Q: What does PET-OMAD-S (machine-learned potential) give for MgCu2Sn (Fm-3m) (remark: without LO-TO splitting)?
A: The highest zone-center phonon frequency is 235 cm-1.

Q: What does HSE06 give for CsMg4P3 (P4/mmm)?
A: The theoretical band gap is 2.0 eV.

Q: What does HISS give for HfAlSe (P4/nmm)?
A: The lowest optical phonon at the zone centre (negative if imaginary) is 88.06 cm⁻¹.

Q: What does WC give for AgNa2LaI6 (R3)?
A: The formation energy is -1.4 eV/atom.

Task: estimate the HSE06 result for LaIrPt (Imma).
Answer: volume 19 Å³/atom

Task: estimate the LDA result for PdO2 (R-3m) (remark: doubtful).
Answer: hole mass (harmonic mean over directions) 4.533 m_e

Task: estimate the LDA result for HfPdSn (Cmcm) (remark: doubtful: it includes the strain energy of another functional's geometry).
Answer: formation energy -0.6 eV/atom

Q: What does r²SCAN give for CaAg (Cmcm)?
A: The density of states within about 0.2 eV of the Fermi level is 0.564 states/eV per atom and the mean Fermi velocity is 5.859 10⁵ m/s.

Q: What does rev-vdW-DF2 give for Al2BPAs2 (P3m1)?
A: The hole mass (harmonic mean over directions) is 0.248 m_e.

Q: What does HSE06 give for ordered CaZnSi0.5Ge0.5 (C2/m)?
A: The density of states within about 0.4 eV of the Fermi level is 0.174 states/eV per atom and the energy of mixing from CaZnSi and CaZnGe in the P63/mmc structure is 0.182 meV/atom.

Task: estimate the GGA-PBEsol result for ordered Cd0.2Zn0.8S0.2Se0.8 (I-4m2).
Answer: lowest optical phonon at the zone centre (negative if imaginary) 40.55 cm⁻¹

Task: estimate the PET-OMAD-S (machine-learned potential) result for TaNbSi (Fmmm).
Answer: bulk modulus 172 GPa

Q: What does HISS give for ZrCrGe (I4/mmm)?
A: The density of states within about 0.4 eV of the Fermi level is 0.278 states/eV per atom.

Task: estimate the r²SCAN result for Rh5Ru (P4/mmm).
Answer: density 12.45 g/cm³, mean distance to the nearest neighbour 2.669 Å, lattice constant a 2.682 Å, lattice constant c 11.41 Å and mean distance from the Ru site to its 12 nearest neighbours 2.667 Å

Q: What does PET-OMat-S (machine-learned potential) give for BeCuAgSnTe4 (I-4)?
A: The volume is 29 Å³/atom.

Task: estimate the GGA-PBEsol result for TiPtRhZn (I-4m2) (remark: doubtful: two programs disagree under PBEsol).
Answer: resistivity times mean free path, ρλ (in the basal plane) 35.85 10⁻¹⁶ Ω m²

Task: estimate the r²SCAN+rVV10 result for Sn3O4 (P21/c) (under uniaxial strain of +1% in the [001] direction).
Answer: longest distance from O to its first shell of neighbours 2.111 Å and mean transverse strain -0.392 %

Task: estimate the LDA+U result for CsAuZnTe2 (Cmme).
Answer: theoretical band gap 1.1 eV

Task: estimate the r²SCAN result for Nb5Cu (Cmmm).
Answer: lowest optical phonon at the zone centre (negative if imaginary) 112.1 cm⁻¹

Q: What does PET-OMat-S (machine-learned potential) give for wolframite-type InTaO4 ((001) plane strained biaxially by -0.5%) (remark: without LO-TO splitting)?
A: The highest zone-center phonon frequency is 787 cm-1.
Measurements on unstrained InTaO4 (P2/c) find a highest zone-centre phonon of 829 cm⁻¹ (powder, Raman scattering).

Q: What does AM05+SOC give for MgTi2Ir (Fm-3m)?
A: The density of states within about 0.2 eV of the Fermi level is 1.023 states/eV per atom and the mean Fermi velocity is 2.015 10⁵ m/s.

Q: What does HSE06+D3(BJ) give for ordered In0.25Ga0.75Se0.875S0.125 (P3m1) ((0001) plane strained biaxially by +0.5%) (remark: without LO-TO splitting)?
A: The highest zone-center phonon frequency is 326 cm-1.

Task: estimate the vdW-DF-cx result for Mg4YSc3Ir2 (Amm2).
Answer: density of states within about 0.2 eV of the Fermi level 0.519 states/eV per atom

Q: What does GGA-PBEsol give for MgCa3O4 (Cmmm)?
A: The volume is 13 Å³/atom.

Task: estimate the MACE-MPA-0+D3(BJ) (machine-learned potential) result for CuC2N3 (Cmcm) (remark: doubtful: it relaxed to a cell whose proportions differ from the given one's by over 8%).
Answer: lowest optical phonon at the zone centre (negative if imaginary) 31.50 cm⁻¹

Task: estimate the LDA result for CsSbS2 (R3m).
Answer: theoretical smallest direct gap 1.061 eV

Task: estimate the SevenNet-0 (machine-learned potential) result for ordered GeAs0.25P0.75 (I4mm).
Answer: elastic constant C44 5.01 GPa, highest zone-centre vibration of the computed cell 302.1 cm⁻¹, energy of mixing from GeP and GeAs in the I4mm structure -1.395 meV/atom, Poisson's ratio (Hill average) 0.375, longitudinal speed of sound in a polycrystal 4.343 km/s and transverse speed of sound in a polycrystal 1.945 km/s

Task: estimate the GGA-PBEsol result for A15 Cr3Pt (Pm-3n) (remark: without LO-TO splitting).
Answer: highest zone-center phonon frequency 257 cm-1

Task: estimate the GGA-PBEsol result for ordered AgInSe0.5S0.5Te (P1) (remark: without LO-TO splitting).
Answer: highest zone-center phonon frequency 284 cm-1

Q: What does MACE-MPA-0 (machine-learned potential) give for Hf5Pd (P4/mmm)?
A: The volume is 21 Å³/atom.

Q: What does PET-OMAD-S (machine-learned potential) give for ScAl2N3 (I-4m2) (external pressure of 2.5 GPa) (remark: without LO-TO splitting)?
A: The highest zone-center phonon frequency is 747 cm-1.

Q: What does r²SCAN give for Ba10CaLa (I4/mmm) ((100) plane strained biaxially by +2%)?
A: The lattice constant c is 30.83 Å, the density is 3.483 g/cm³, the mean distance to the nearest neighbour is 4.226 Å, the shortest distance from La to its first shell of neighbours is 4.089 Å, the longest distance from La to its first shell of neighbours is 4.178 Å and the strain normal to the (100) plane is -0.886 %.